Calculated properties

When orthorhombic Tl2ICl [#38] is calculated with LDA, the volume is 31.6 Å³/atom.
We ran PBEsol on tetragonal RuIrLa4Ca4 [#139] (-1% biaxial strain in the (001) plane) and found that its volume is 34.4 Å³/atom.
We ran LAK on AuAt [F-43m] and found that its volume is 39.1 Å³/atom.
When orthorhombic GaAl2Ag3Au3Y3 [#44] is calculated with PET-OMat-S (machine-learned potential), the volume is 19.8 Å³/atom.
When triclinic GaBr2I [#2] (at 4 GPa) is calculated with HSE06+D3, the volume is 29.0 Å³/atom.
When fct PtCo is calculated with optB86b-vdW, the volume is 13.2 Å³/atom. Experiment gives it a volume of 13.34 Å³/atom (diffraction).
When monoclinic Mg4PbTe3Se2 [#12] is calculated with PBEsol, the volume is 25.1 Å³/atom.
We ran PBEsol on tetragonal Rh4Zr4ZnMg3 [#107] and found that its volume is 17.2 Å³/atom.
When hexagonal Al6Zr2Y [#191] is calculated with PBEsol, the volume is 18.5 Å³/atom.
We ran PET-OMat-S (machine-learned potential) on cubic ZnNiCoMn [#216] and found that its volume is 11.8 Å³/atom.
We ran HSE06 on orthorhombic Pt2VTa [#69] and found that its volume is 15.0 Å³/atom.
We ran rMS-RPBEl on rhombohedral ZnSiN2 [#166] (+1% uniaxial strain along [11-20]) and found that its volume is 8.8 Å³/atom.
When W4SeS3Te4 [Cm] is calculated with r²SCAN+D3(BJ), the volume is 22.7 Å³/atom.
When trigonal Co2TaP2 [#164] is calculated with MACE-MPA-0 (machine-learned potential), the volume is 13.0 Å³/atom.
When trigonal ZrAl2MgO6 [#164] is calculated with PBEsol, the volume is 10.6 Å³/atom.
When monoclinic In3Zr6C2As [#8] is calculated with MACE-MPA-0 (machine-learned potential), the volume is 19.7 Å³/atom.
When monoclinic Ga3SbS3 [#8] is calculated with r2SCAN, the volume is 25.2 Å³/atom.
When ZnBr2 [P42/nmc] is calculated with PET-OMAD-S+D3(BJ) (machine-learned potential), the volume is 26.4 Å³/atom. As measured, ZnBr2 (I41/acd) has a volume of 29.42 Å³/atom (diffraction).
When monoclinic InCuCd2Se4 [#8] is calculated with PBEsol, the volume is 26.0 Å³/atom.
When tetragonal PdLaGe2Si [#107] (+2% biaxial strain in the (100) plane) is calculated with PBEsol, the volume is 19.4 Å³/atom.
When tetragonal CoW [#123] is calculated with PBEsol, the volume is 12.7 Å³/atom.
When orthorhombic TiHfO4 [#31] is calculated with PET-OMAD-S (machine-learned potential), the volume is 9.3 Å³/atom.
When cubic MgBa3O [#221] is calculated with r2SCAN, the volume is 35.0 Å³/atom.
When HfPd2Mg [P63/mmc] is calculated with GAM, the volume is 18.4 Å³/atom.